DFT results

| Compound | Symmetry | Case | Theory | Result | experiment |
|---|---|---|---|---|---|
| FeAl2O4 spinel | - | - | DFT-r2SCAN | modulus of elasticity in shear 84 GPa; Young modulus 222 GPa | shear modulus 84.5 GPa (single crystal, MHz ultrasonics) |
| Na2Sn2Se5 | Pbca | - | DFT-HSE06 | calculated VBM–CBM gap 1.95 eV | - |
| YRu3B2 | P6/mmm | (21-30) surface | DFT-PBEsol | γ_surf 2.57 J/m² | - |
| Cd2Sn2AsP3 | C2, no. 5 | - | DFT-r2SCAN | density 4.99 g/cm³; decomposition energy (negative if stable) 2 meV atom⁻¹; cohesion energy 2.89 eV atom⁻¹ | - |